{"compound": "orthorhombic Sn2SSe(100) slab", "space_group": "Pmn2_1", "system": "4.1 Å film", "method": "HSE06", "theoretical energy gap [eV]": 1.46}
{"compound": "Mg2SeS", "space_group": "P4/mmm", "method": "GW (G0W0 from PBE)", "theoretical energy gap [eV]": 3.28}
{"compound": "orthorhombic Ga2PAs", "space_group": "Pmn2_1", "measured": "GaP0.5As0.5 (alloy, F-43m): band gap 2.05 eV", "method": "HSE06@PBE", "theoretical energy gap [eV]": 1.51}
{"compound": "4H-SnS2", "space_group": "P6_3mc", "system": "nanosheet, 4 layers", "measured": "bulk SnS2 (4-layer polytype, P63mc): band gap 2.22 eV (optical absorption)", "method": "HSE06+D3(BJ)", "theoretical energy gap [eV]": 2.07}
{"compound": "monoclinic W2Se3Te", "space_group": "C2/m", "system": "nanosheet, 2 layers", "method": "PBE+D3(BJ)", "theoretical energy gap [eV]": 1.02}
{"compound": "W3MoS4TeSe3", "space_group": "Pm", "method": "HSE06@PBE", "theoretical energy gap [eV]": 1.13}
{"compound": "orthorhombic Mg14SiGeN12", "space_group": "I222", "method": "PBE0@PBE", "theoretical energy gap [eV]": 3.22}
{"compound": "layered LiMoO2", "space_group": "R-3m", "system": "(11-20) surface, 5.5 Å film", "method": "revPBE", "remark": "doubtful: the gap is so narrow that the bands may be crossed or inverted", "theoretical energy gap [eV]": 0.12}